DFT results

Formula; Space group; Case; Method; Remark; Compression modulus [GPa]; experimental value
Cu2CdSnS2Se2; Fmm2; -; PET-OMat-S (machine-learned potential); -; 57; -
Nb2Mo; Cmcm; -; PBEsol; -; 212; -
LiCuIn2Te4; I-42m; -; PET-OMat-S (machine-learned potential); -; 32; -
SrMgLa2; Fm-3m; -; PBEsol; -; 27; -
Y5ScN6; C2/m; -; PBEsol; -; 176; -
CdTiTeO6; P312; -; PBEsol; -; 123; -
Au3NbSe2STe; Cm; -; PBEsol; -; 37; -
YCrF6; R-3; -; PET-OMat-S (machine-learned potential); -; 74; -
Li2MgSnTe4; P2/m; -; PET-OMat-S (machine-learned potential); -; 30; -
K3In2Cl5; I4/mmm; -; PET-OMat-S (machine-learned potential); -; 16; -
MoNi3Zn2; P4/mmm; -; PET-OMat-S (machine-learned potential); -; 171; -
SrAu2AgZn2; P-3m1; -; PBEsol; -; 72; -
Sc8In; I4/mmm; -; PBEsol; -; 60; -
cubic perovskite SrSiO3; -; under 10 GPa pressure; AFQMC; -; 270; SrSiO3 (Pm-3m) at ambient pressure: bulk modulus = 211 GPa (diamond-anvil cell P-V data)
Au2AgSi; R-3m; -; MACE-MPA-0 (machine-learned potential); doubtful: it relaxed to a cell whose proportions differ from the given one's by over 8%; 76; -
BaAuSi2P3; P21/m; -; PBEsol; -; 43; -
HgZn3Se3Te; P3m1; -; Stillinger-Weber (force field); -; 67; -
Cd2Zn2STe2Se; Pm; -; PBEsol; -; 52; -
Ba2SrSc4O9; R-3m; -; SevenNet-0 (machine-learned potential); -; 120; -
LiLaScCd; F-43m; -; PET-OMat-S (machine-learned potential); -; 41; -
SnPbSSe; Cm; -; PBEsol; -; 50; -
CsRb2Mg3H9; R3m; -; PET-OMAD-S+D3(BJ) (machine-learned potential); -; 28; -
YScRhNi; F-43m; -; SevenNet-l3i5 (machine-learned potential); -; 111; -
Hf3TiSe8; C2/m; -; PBEsol; -; 60; -
MgAg2TiSe4; I-4; -; PBEsol; -; 55; -
NiPSe; Pmn21; -; PBEsol; -; 131; -
B3AlAsSb3; P3m1; -; PET-OMAD-S (machine-learned potential); -; 86; -
Sc2O2Se; P-3m1; -; PET-OMAD-S (machine-learned potential); -; 134; -
InGa2N2As; Imm2; -; PET-OMAD-S (machine-learned potential); -; 113; -
MgHg2Zn5S8; P3m1; -; PET-OMAD-S+D3(BJ) (machine-learned potential); -; 72; -
ZrSn2S3Se3; P3m1; -; PET-OMat-S+D3(BJ) (machine-learned potential); -; 34; -
EuCuGe3; I4mm; -; PBEsol; -; 80; -